Computed values

Q: What does PET-OMat-S (machine-learned potential) give for Sn4Pd(110) (Ccce) (8.6 Å thick film)?
A: The surface formation energy is 0.45 J/m2.

Task: estimate the DFT (PBEsol) result for PtZrGe2(100) (Pmn21) (8.2 Å thick film).
Answer: DOS within ~0.2 eV of E_F 0.522 states/eV per atom

Q: What does SCAN give for Cr2TiHf5N8 (I4/mmm)?
A: The net magnetization is 0.15 μB per atom.

Task: estimate the DFT-LDA result for O-site N (N_{O}) (next to 2 Ru and 1 W) in RuWO4 (P-421m) (1/16 substitution).
Answer: DOS within ~0.4 eV of E_F 0.281 states/eV per atom

Task: estimate the r2SCAN meta-GGA result for Ni9PtFe2(0001) (P-3m1) (12.4 Å thick film).
Answer: net magnetization 1.11 μB per atom

When WMoS4 (alloy, P63/mmc) is measured, the band gap is 1.4 eV (photoluminescence at ambient conditions).
Task: estimate the optB88-vdW result for WMoS4 (P-3m1).
Answer: calculated largest energy gap near the Fermi level 0.793 eV and calculated energy separation between the highest filled and lowest empty states 0.793 eV

Task: estimate the MACE-MPA-0 (machine-learned potential) result for Zr substituting for La in LaNbO4 (I41/a) (1 in 4).
Answer: ΔE_sub 1.67 eV

Q: What does r2SCAN meta-GGA give for Ga-site Ti (Ti_{Ga}) in GaNaK2As2 (C2/c) (1/4 substitution)?
A: The largest local magnetic moment (spin contribution) is 0.793 Bohr magnetons.

Q: What does HSE06@PBE give for a two-dimensional crystal of Mo2WS6 (Cm) (2-layer)?
A: The calculated minimum vertical band gap is 2.194 eV.

Task: estimate the DFT-LDA result for a neutral Ga vacancy (V_{Ga}) in calcite-type gallium borate (simulation box of 40 atoms).
Answer: calculated largest energy gap near the Fermi level 4.127 eV and calculated energy separation between the highest filled and lowest empty states 0.000 eV

Task: estimate the DFT-LDA result for the (11-20) surface of In2Ga3P5 (R3m) (7.9 Å film).
Answer: ionisation energy 5.42 eV

Q: What does LAK give for GeSiO4(110) (C2221) (15.0 Å thick film) (remark: doubtful: it includes the strain energy of another functional's geometry)?
A: The surface formation energy is 1.16 J/m2.

Task: estimate the SCAN result for cubic double perovskite strontium chromium rhenium oxide (remark: doubtful).
Answer: DOS within ~0.4 eV of E_F 0.226 states/eV per atom, spin polarization around the Fermi energy -99.98 % and largest local magnetic moment (spin contribution) 2.581 Bohr magnetons

Task: estimate the HSE06@PBE result for HZO (HfZrO4) (I41/a).
Answer: calculated largest energy gap near the Fermi level 6.266 eV and calculated energy separation between the highest filled and lowest empty states 6.266 eV

Task: estimate the r2SCAN meta-GGA result for a neutral N vacancy (V_{N}) (next to 2 Nb and 4 Ta) in NbTaN2 (Pmma) (simulation box of 32 atoms).
Answer: DOS within ~0.4 eV of E_F 0.226 states/eV per atom

Task: estimate the DFT (PBEsol) result for the (100) surface of GeZrO4 (Cmmm) (13.2 Å film).
Answer: conduction band minimum below the vacuum level 6.70 eV

Task: estimate the r2SCAN meta-GGA result for Co2BaAs2(101) (I4/mmm) (3.7 Å thick film).
Answer: net magnetization 0.59 μB per atom

Task: estimate the DFT (PBEsol) result for Mn2WB4(010) (Immm) (7.7 Å thick film).
Answer: calculated bandgap 0.00 eV

Task: estimate the PET-OMat-S (machine-learned potential) result for the neutral Cu interstitial (Cu_{i}) in PdRbCsCl6 (F-43m) (36-atom supercell, referenced to the pure elements).
Answer: E_form -0.36 eV

Task: estimate the DFT (PBEsol) result for AlIn4P5 (R3m).
Answer: K_0 70 GPa

Task: estimate the DFT (PBEsol) result for NbSiC2 (P63mc) (remark: doubtful: it includes the strain energy of another functional's geometry).
Answer: enthalpy of formation 0.13 eV per atom

Q: What does r2SCAN meta-GGA give for AlIn4P2As3(11-20) (R3m) (8.5 Å thick film)?
A: The conduction band minimum below the vacuum level is 3.93 eV.

Q: What does PBE+D3(BJ) give for SnPtS2Se2 (C2/m)?
A: The Hill-averaged shear modulus G_H is 23.84 GPa, the VRH-averaged elastic modulus E is 59.28 GPa and the ν_H is 0.243.

In the lab, bulk Al2O3 (R-3c) shows a band gap of 9.0 eV.
Q: What does HSE06@PBE give for the (0001) surface of alpha-Al2O3 (R-3c) (8.7 Å film)?
A: The calculated bandgap is 6.37 eV.